First-principles data

Cu2HgSnSe3S (Cm) by r2SCAN+rVV10 (remark: 36% if the elements aren't told apart) -> area fraction of the dominant facet family in the Wulff shape 21 %
Be3CuS4 (I-42m, #121) by r²SCAN -> calculated density 2.99 g/cm3, energy above the convex hull of competing phases 79 meV per atom, cohesive energy per atom 4.30 eV/atom, DOS at E_F 0.37 per eV per atom
NiZr2As2(10-12) (P63/mmc, #194), non-spin-polarized by r²SCAN -> work function Φ 3.75 eV
ThTl2Te3 (C2/m, #12) by r2SCAN+rVV10 -> net spin moment 0.00 μB/atom
calcium tellurate (Pbcn, #60) by a hybrid's calculation of manganese's light (HSE06 ΔSCF on r2SCAN+U's structure, scaled to measurement) -> photon energy of Mn(II) emission 2.203 eV
Ag2SrSe2(0001) (P-3m1, #164) by r²SCAN -> surface energy σ 0.36 J/m2
In7MnAs8S32 (I-4, #82) by r2SCANh -> formation energy -0.32 eV/atom
CsCl-type RhSc(1 1 0) by PET-MAD, on structures that it relaxed and DFT didn't (remark: on (110), next to Rh and Sc) -> E_ads(dissociated H2, adjacent fragments, MLIP//MLIP) -1.79 eV
NdVO4 (I41/amd), (100) surface by HSE06, as a correction to r2SCAN+rVV10 (remark: 4f levels left out) -> IP (HSE06) 8.52 eV, HSE06 electron affinity 4.00 eV
Nb2SrO4 (Pbcm, #57) by HSE -> formation energy -2.75 eV/atom
YAlC (Cmcm) by r²SCAN -> formation energy -0.33 eV/atom
Co2MnLu2 (Immm, #71) by r²SCAN -> formation energy -0.16 eV/atom
Sn2Ca3O7 (Cmc21, #36) by r2SCAN+rVV10 -> modulus of elasticity in shear 71 GPa, elastic modulus (E) 185 GPa
CoSrB (P4/nmm, #129) by r²SCAN -> modulus of elasticity in shear 31 GPa, elastic modulus (E) 78 GPa
CaLaCu4 (Immm) by r²SCAN -> *H2O adsorption energy ΔE from r2SCAN -0.73 eV, *NH3 adsorption energy ΔE from r2SCAN -0.82 eV, adsorption energy of H2O relative to that of NH3 at the r²SCAN level 0.094 eV
Nb15SnBa24O64 (R3m, #160) by r²SCAN -> calculated density 5.33 g/cm3, energy above the convex hull of competing phases 50 meV per atom, cohesive energy per atom 6.26 eV/atom, DOS at E_F 0.18 per eV per atom